First-principles data

## SnCdSeTe (#99)
HSE06 results
theoretical band gap: 0.00 eV

## Li3LaSb2 (P-3m1)
r²SCANh results
theoretical band gap: 0.67 eV

## MgYAu4 (F-43m)
GGA-PBEsol results
theoretical band gap: 0.00 eV

## PbHg4Se5 (#44), in the PbHg4S5 lattice
GW (G₀W₀@r²SCAN) results
remark: doubtful: a control may not isolate what it is meant to, or may not be quite as described
theoretical band gap: 1.15 eV

## hexagonal FeGe (P6/mmm), -3.6% uniaxial strain along [1-100], other dimensions held
r²SCAN+rVV10 results
theoretical band gap: 0.00 eV
expt.: unstrained FeGe (hexagonal kagome (CoSn type), P6/mmm): band gap 0 eV (metallic, no gap)

## BaGeAs2O8 (C2/m), -3% biaxial strain in the (001) plane, other dimensions held
GW (G₀W₀@r²SCAN) results
theoretical band gap: 6.19 eV

## Ca2PdSn (#123)
HISS results
theoretical band gap: 0.00 eV

## Au4H4Se3S (#8)
GW (G₀W₀@PBEsol) results
theoretical band gap: 2.33 eV

## MgLaAg2Ga2 (#164)
r²SCAN+D3(BJ) results
theoretical band gap: 0.00 eV

## SrLiCu2 (R-3m)
HSE06 results
theoretical band gap: 0.00 eV

## Na2AlGaSe4 (#82)
DD-r²SCANH results
theoretical band gap: 4.04 eV

## Mo3HfCN3 (#99)
r²SCAN results
theoretical band gap: 0.00 eV

## GeSi2 (#74), (001) in-plane biaxial strain of -3%
HSEsol results
theoretical band gap: 0.59 eV

## Ba2HFI2 (#115), in the Ba2HFBr2 lattice
r²SCAN+rVV10 results
theoretical band gap: 3.77 eV

## ordered Sc2Se2.5S0.5 (#6)
vdW-DF2 results
theoretical band gap: 1.12 eV

## KReCl6 (#148)
rev-vdW-DF2 results
theoretical band gap: 0.00 eV

## Sn4Zn2S3Se3 (#156)
HISS results
theoretical band gap: 1.03 eV

## KH2I (P21/m)
DD-r²SCANH results
theoretical band gap: 7.44 eV

## MgSiSe3 (#148)
N12-SX results
theoretical band gap: 1.65 eV

## Y2Ge2O7 (#12)
GW (G₀W₀@r²SCAN) results
theoretical band gap: 6.48 eV

## SrZnB2O5 (#5)
DD-PBE0 results
theoretical band gap: 7.28 eV

## zinc-blende ZnSe (#216), under uniaxial strain of +0.75% in the [110] direction
r²SCAN results
theoretical band gap: 1.83 eV
expt.: unstrained ZnSe (F-43m): band gap 2.67 eV (300 K, direct)

## CaCd2ZnO4 (#74)
HSE06 results
theoretical band gap: 2.01 eV

## monoclinic Ga2O3, (001) in-plane biaxial strain of -1.5%
HSE06 results
theoretical band gap: 4.25 eV
expt.: unstrained Ga2O3 (β, C2/m): band gap 4.6 eV

## CaWO4 (#88)
MS1 results
theoretical band gap: 4.36 eV

## Ca8LiPd3 (#89)
HSE06 results
theoretical band gap: 0.00 eV

## ordered In0.4Ga0.6N (#160)
r²SCAN50 results
theoretical band gap: 4.01 eV
expt.: In0.4Ga0.6N (alloy, P63mc): band gap 2.05 eV (film, optical transmission)

## K5PS (#123)
GW (G₀W₀@r²SCAN) results
theoretical band gap: 1.68 eV

## Ti3Ir2Pd (#123)
WC results
theoretical band gap: 0.00 eV

## InGaPBi (#156), in the InGaPSb lattice
HSE06 results
theoretical band gap: 0.00 eV

## Pt3Se4Te2 (#156), +1.6% [11-20] uniaxial strain, lateral dimensions fixed
HSE06+D3(BJ) results
theoretical band gap: 0.00 eV

## InGaMo2O8 (P-3m1)
HSE06 results
theoretical band gap: 4.12 eV